Computed values

[DFT (r2SCAN)] orthorhombic Cd3SSe2 [Imm2, orthorhombic]: calculated bandgap energy = 1.07 eV
[hybrid DFT (HSE06)] InGaAs2 [R3m], on the lattice of InGaSb2: calculated bandgap energy = 0.00 eV; vs experimental value: unstrained Ga0.5In0.5As (alloy, F-43m): band gap 0.75 eV
[DFT-PBEsol] tetragonal MnAuNiIn [P4/nmm, tetragonal]: calculated bandgap energy = 0.00 eV
[HSE06@PBE] rock-salt SrS [Fm-3m], at 3 GPa: calculated bandgap energy = 3.45 eV; vs experimental value: SrS (Fm-3m) at ambient pressure: band gap 4.32 eV (an indirect gap, at an unstated temperature)
[DFT-PBE] cubic CuRh2P2I2 [F-43m, cubic]: calculated bandgap energy = 0.00 eV
[optB86b-vdW] PdTaNbS6, sheet, +4% biaxial strain in its plane: calculated bandgap energy = 0.00 eV
[HSE03] ordered W0.5Mo0.5Se2, 2D sheet: calculated bandgap energy = 1.92 eV
[hybrid DFT (HSE06)] wurtzite CdTe [P63mc]: calculated bandgap energy = 1.21 eV; vs experimental value: CdTe (P63mc): band gap 1.47 eV (film, UV-Vis absorption)
[DFT-PBEsol] B2 indium monobismuthide: calculated bandgap energy = 0.00 eV
[SCAN] Na3Ag2F5 [Immm]: calculated bandgap energy = 1.36 eV
[hybrid DFT (HSE06)] In4Ga2PSb5 [P3m1]: calculated bandgap energy = 0.00 eV
[HSEsol] rhombohedral zinc germanium dinitride [R3m, rhombohedral], at 10 GPa: calculated bandgap energy = 0.74 eV; vs experimental value: ZnGeN2 (orthorhombic, Pna21) at ambient pressure: band gap 3.3 eV
[DFT-PBE] orthorhombic SrPbSn2O6 [Pmn2_1, orthorhombic], on the lattice of SrPbRu2O6: calculated bandgap energy = 1.85 eV
[DFT-PBEsol] HfTiC [R3m], +0.5% biaxial strain in the (10-10) plane: calculated bandgap energy = 0.00 eV
[DFT (LDA)] InGaAl2P4 [Cm], -4.5% biaxial strain in the (001) plane: calculated bandgap energy = 0.79 eV
[HSE06@PBE] monoclinic YInGa2Al2P6 [Cm, monoclinic], -1.6% biaxial strain in the (010) plane: calculated bandgap energy = 2.01 eV